We ran r2SCAN, for the best-conducting or the mean polarisation on LiHfRh2 (Fm-3m) (remark: above a zero of ε1 at 2.29 eV that is too damped to count) and found that its Epl of the lowest plasmon mode (best-conducting or average polarization) is 11.08 eV.
We ran DFT-PBEsol on ordered LaNiAs₀.₅P₀.₅ (P6̄m2) and found that its ρel-ph (T = 300 K, lowest-resistivity direction) is 27.59 μΩ cm, its electrical resistivity anisotropy ratio (max/min) is 3.97 and its 300 K nanowire resistivity for a square cross section 8 nm on a side is 46.9 μΩ cm.
We ran r2SCAN+rVV10 on K4TeS2 (R-3m) and found that its calculated E_gap is 1.83 eV.
In experiments on MnNbO4 (rutile, P42/mnm), the density is 5.02 g/cm³ (293 K, pycnometry). When MnNbO₄ (I4₁md) is calculated with r2SCAN+rVV10, the ρ_calc is 5.31 g/cm^3 and the atomization energy per atom is 6.20 eV atom⁻¹.
We ran r2SCAN+rVV10 on Hg2MoO4·H2O (C2/c) (no spin) and found that its ρ_calc is 6.48 g/cm^3 and its atomization energy per atom is 3.90 eV atom⁻¹.
When LiYZnN₂ (P3m1) is calculated with DFT (r2SCAN), the ΔHf is -1.00 eV atom⁻¹.
Experimentally, CdGeAs2 (I-42d) has an electron mass of 0.02 m_e and a hole mass of 0.3 m_e (chalcopyrite, 300 K). When chalcopyrite cadmium germanium diarsenide is calculated with r2SCAN+rVV10, the electron DOS mass is 0.03 m_0, the minimum directional electron effective mass is 0.02 m_0, the m*e along the heaviest axis is 0.04 m_0, the energy separation to the next conduction band at the CBM is 1.26 eV, the DOS effective mass md* for holes is 0.24 m_0 and the lowest hole effective mass in any crystal direction is 0.09 m_0.
When LiGaN (P-3m1) is calculated with hybrid DFT (HSE06), the calculated E_gap is 2.27 eV.
We ran DFT (r2SCAN) on Ga₂GeO₅ (C2/c) and found that its ΔHf is -1.92 eV atom⁻¹.
We ran r2SCAN+rVV10 on LaOsIrSi₂ (I4̄m2) and found that its mean atomic volume is 17.6 A^3/atom.
We ran r2SCAN, of the electrons alone on KCuSe (P6₃/mmc) and found that its RI is 2.562.
When RbYHgS₃ (P2₁/m) is calculated with r2SCAN+rVV10 (remark: without LO-TO splitting), the maximum zone-center phonon frequency (no LO-TO splitting) is 393 cm^-1.
We ran r2SCAN+rVV10, averaged at 300 K on Cd₂TeI₂ (I4̄m2) and found that its average hole effective mass is 0.84 m_0.
We ran DD-r2SCANH with spin-orbit coupling on vacancy-ordered double perovskite cesium hexaiodohafnate and found that its offset of the lowest direct gap above the band gap computed with DD-r²SCANH is 0.00 eV.
When CsY₃Zn₄Se₂ (R3̄m) is calculated with r2SCAN, from the Fermi surface, the average plasma frequency ωp is 2.23 eV.
We ran DFT (r2SCAN) on Hf3GeO8 (P2/c) and found that its low-frequency dielectric constant is 28.8.
We ran DFT (r2SCAN) on NO3Cl (P21/m) and found that its main component Vzz of the chlorine EFG tensor is 60.22 10²¹ V/m², its Cl quadrupolar asymmetry parameter ηQ is 0.05, its ³⁵Cl NQR frequency is 59.50 MHz and its ³⁵Cl NQCC is 118.96 MHz.
When BiWO3 (Pm-3m) is calculated with DFT-PBEsol, the net magnetization is 0.00 μB per atom.
When Na₂BaMgP (P4/nmm) is calculated with r2SCAN+rVV10, the ΔHf is -0.55 eV atom⁻¹.
In the lab, LiHF2 (R-3m) shows a density of 2.22 g/cm³. We ran DFT (r2SCAN) on lithium hydrogen fluoride (LiHF₂) (R3̄m) and found that its ρ_calc is 2.30 g/cm^3, its formation energy ΔEcp relative to the most competing phases is -19 meV/atom and its atomization energy per atom is 3.88 eV atom⁻¹.
When Na₇Pd₄As (P4/mmm) is calculated with DFT (r2SCAN), the ρ_calc is 3.33 g/cm^3, the formation energy ΔEcp relative to the most competing phases is 191 meV/atom, the atomization energy per atom is 2.32 eV atom⁻¹ and the D(EF) is 0.37 per eV per atom.
We ran r2SCAN, from the Fermi surface on LaPt₃B (P4mm) and found that its average plasma frequency ωp is 3.60 eV.
We ran r2SCAN+rVV10 on palladium(II) sulfite (PdSO₃) (P2₁/m) and found that its phonon MFP at 50% of cumulative κL at 300 K from the Boltzmann transport equation with r2SCAN is 19.6 nm, its isotopically pure average lattice thermal conductivity at 300 K (r2SCAN, BTE) is 5.61 W/(m K), its r2SCAN BTE 4ph share of heat-carrying phonon scattering at T = 300 K is 35 % and its vdW-corrected r2SCAN phonon thermal conductivity κph in the direction of best heat conduction at 300 K is 9.3 W/(m K).
When TlCu₂S₂ (I4/mmm) is calculated with r2SCAN, from the optical spectrum, the ωp,intra is 2.97 eV.
We ran r2SCAN, averaged at 300 K on MgMnSeS (P4/nmm) and found that its average hole effective mass is 0.39 m_0.
When KI₂O₅F (P2₁) is calculated with r2SCAN, of the electrons alone, at long wavelengths, the double refraction is 0.195 and the RI is 1.772.
We ran DFT (r2SCAN) on HfTaZn4 (P-6m2) (remark: the magnetic order is undecided) and found that its net magnetization is 0.00 μB per atom.
We ran DFT (r2SCAN) on thallium(I) tricyanomethanide (TlC₄N₃) (P1̄) and found that its mean atomic volume is 18.9 A^3/atom.
We ran r2SCAN+rVV10 on NbO₂Br₂ (P1̄) and found that its calculated minimum vertical gap between the valence and conduction bands is 0.86 eV.
We ran DFT (r2SCAN) on Pd5TlAs (P4/mmm) and found that its current spin polarisation (positive for majority spin) is 0.0 %.
When Ag2S (P21/c) is measured, the band gap is 1.1 eV. When disilver sulfide (Ag₂S) (Cmcm) is calculated with DFT (r2SCAN), the calculated E_gap is 1.47 eV.
We ran DFT (r2SCAN) on CaNiGeH (P4/nmm) and found that its ρ_calc is 4.67 g/cm^3, its formation energy ΔEcp relative to the most competing phases is 30 meV/atom, its atomization energy per atom is 3.81 eV atom⁻¹ and its D(EF) is 0.32 per eV per atom.